Simulation summary

Compound  Space group  Case  Functional  Result  lab value
LaLi₃Sb₂  P3̄m1  -  r2SCAN+rVV10  net magnetization 0.00 μ_B/atom  -
Rh₃Mn₂Hf  P3̄m1  -  r2SCAN meta-GGA  density ρ 10.96 g cm⁻³; energy above the lowest-energy combination of other phases -20 meV per atom; cohesive energy Ec 5.60 eV/atom; density of states at the Fermi energy 0.21 per eV per atom  -
Mg8O7(OH)2  C2/m  -  r2SCAN+rVV10  Debye average elastic wave velocity (vm) 5.95 km/s; highest acoustic velocity v_max over all propagation directions 9.96 km/s; speed of the slowest acoustic mode in its slowest direction 4.39 km/s; acoustic impedance Z (polycrystal) 30.4 MRayl; minimum lattice thermal conductivity at 300 K (Cahill model) 1.71 W/(m K)  -
Ti2Cu4Al  R-3m  -  r2SCAN meta-GGA  density ρ 6.71 g cm⁻³; energy above the lowest-energy combination of other phases 35 meV per atom; cohesive energy Ec 4.29 eV/atom; density of states at the Fermi energy 0.28 per eV per atom  -
orthorhombic SiP₂  Pbam  -  r2SCAN+rVV10  bulk elastic modulus 26 GPa  SiP2 (phase not stated): bulk modulus = 128.4 GPa (298 K)
SnPdF₈  P1̄  without spin polarization  r2SCAN meta-GGA  density ρ 4.87 g cm⁻³; cohesive energy Ec 3.36 eV/atom  -
NbRuNa₂O₆  P2₁/c  -  r2SCAN meta-GGA  formation enthalpy -2.06 eV/atom  -
MgCd2(O2)3  C2/m  -  r2SCANh  calculated Eg (direct) 3.26 eV; density ρ 5.36 g cm⁻³; energy above the lowest-energy combination of other phases 250 meV per atom  -
Cs2HgPdF6  Fm-3m  transition: Néel  r2SCAN fit to orders  mean-field Néel temperature T_N from energy mapping 123 K; Curie-Weiss temperature from energy mapping -314 K; magnon bandwidth W from a fit to the energies of magnetic configurations 59 meV; spin-wave velocity (total-energy mapping) 40.0 km/s  -
PbOs2O6  P-1  -  r2SCAN meta-GGA  highest magnetic moment on any atom 0.99 μ_B; μ0M 0.00 T  -
InBr₃  C2/m  -  r2SCAN+rVV10  volume per atom 30.9 Å3/atom  volume = 30.33 Å³/atom (diffraction)
Sc₂Ca₂S₅  C2/m  -  DFT (PBE)  calculated Eg (direct) 1.90 eV  -